| Compound | Symmetry | Case | Functional | Remark | Result | observed |
|---|---|---|---|---|---|---|
| ordered CrP0.5As0.5 | #31 | - | PBEsol | without LO-TO splitting | highest-frequency Γ mode without LO–TO splitting 431 cm-1 | - |
| MgCd2Te3 | P3m1 | (11-20) surface, 4.7 Å film | LDA | - | calculated E_gap 2.33 eV | - |
| CeAs | Fm-3m | neutral Ce vacancy, 32-atom cell | r²SCAN | doubtful | total spin magnetic moment of the cell 11.39 μB | - |
| BaLaAl2Si2 | #191 | V(Al)^{0}, 36-atom cell, from the pure elements | PW91 | doubtful: it includes the strain energy of another functional's geometry | energy of formation 1.53 eV | - |
| ordered GaTe0.5Se0.5 | #160 | atomically thin sheet, 3 layers | LDA | doubtful | EA 4.07 eV | - |
| (11-20)-oriented ScInO3 surface | #161 | 8.1 Å film | BLYP | - | EA 4.09 eV | - |
| NiSi (nickel monosilicide) | #59 | Pt(Ni), 1 in 16 | LDA | doubtful: it includes the strain energy of another functional's geometry | ΔE_sub 0.18 eV | - |
| Cu (copper) | #225 | - | PBE | - | density of electronic states g(E) within roughly 0.2 eV on either side of the Fermi level 0.305 states/eV per atom; average band velocity magnitude at E_F 10.89 10⁵ m/s | - |
| Ta2O5 (tantalum(V) oxide) | #65 | (0 1 0)-oriented surface, 19.5 Å film | PBEsol | - | EA 4.71 eV | Ta2O5 (phase not stated): electron affinity = 3.3 eV |
| Al4Ga2Te3Se3 | - | sheet | LDA | - | calculated E_gap 1.60 eV | - |
| AgO4I | I-42m | Te substituting for I, under -1% of biaxial strain in the (001) plane (on the ordered crystal's own axes), 25% Te | PBEsol+D3(BJ) | doubtful | total spin magnetic moment of the cell 1 μB; largest atomic spin magnetic moment 0.178 μB | - |
| (11-20)-oriented CdInAlO4 surface | #160 | 8.3 Å film | BLYP | doubtful: it includes the strain energy of another functional's geometry | surface energy per unit area 0.56 J m⁻² | - |
| HfPt2SSe5 | #8 | atomically thin sheet, 1 layer | PBE+D3(BJ) | - | average nearest-neighbor distance ⟨d_NN⟩ 2.510 Å; thickness between the outermost atoms 3.240 Å; cell parameter a 3.688 Å; b-axis length 18.39 Å | - |
| (11-20)-oriented wurtzite cadmium(II) telluride surface | #186 | 11.7 Å film | PET-OMAD-S (machine-learned potential) | - | surface energy per unit area 0.23 J m⁻² | - |
| argutite (germanium oxide) | - | (1 0 0)-oriented surface, 4.4 Å film | LAK | - | EA 5.65 eV | - |
| MgSiAs2 (magnesium silicon arsenide) | - | (11-20) surface slab, about 10 Å thick (on the ordered crystal's own axes), with Bi for the outermost As | HSE06 | - | EA 4.04 eV | - |
| Ga6Sb4AsP | #8 | - | PBEsol0 | - | calculated E_gap 1.33 eV | - |
| ordered Ga0.75Al0.25Sb0.5As0.5 | #25 | Ge(As) (next to 1 Al and 3 Ga), 25% Ge | r²SCAN | - | cell parameter a 4.171 Å; b-axis length 8.354 Å; lattice parameter c 11.88 Å; mean dopant-site bond length (CN = 4) 2.473 Å; relative change in mean atomic volume 0.177 % | - |
| (11-20)-oriented MnPdTe2 surface | #164 | 6.2 Å film | PBEsol | - | net magnetization 0.82 μ_B/atom | - |
| (0 0 1)-oriented YSc2N3 surface | #71 | 9.8 Å film | HSEsol | - | calculated smallest direct gap 1.139 eV | - |
| BN (boron nitride) | #187 | atomically thin sheet, 3 layers | non-SCC DFTB+LJ (tight binding) | - | conduction-band effective mass 0.54 m_0 | - |
| (1 0 0)-oriented ordered Zr0.5Ti0.5O2 surface | #12 | 10.1 Å film | r²SCAN | - | calculated E_gap 2.39 eV | bulk Zr0.5Ti0.5O2 (alloy, Pbcn): band gap = 3.65 eV (diffuse reflectance at room temperature) |
| (1 1 0)-oriented TiRuNiAl surface | #99 | 8.7 Å film | LDA | - | calculated E_gap 0.00 eV | - |
| (0001)-oriented hexagonal lanthanum(III) oxide surface | #164 | 12.4 Å film | r2SCAN+D3(BJ)-ATM | - | EA 1.28 eV | La2O3 (P-3m1): electron affinity = 1.9 eV |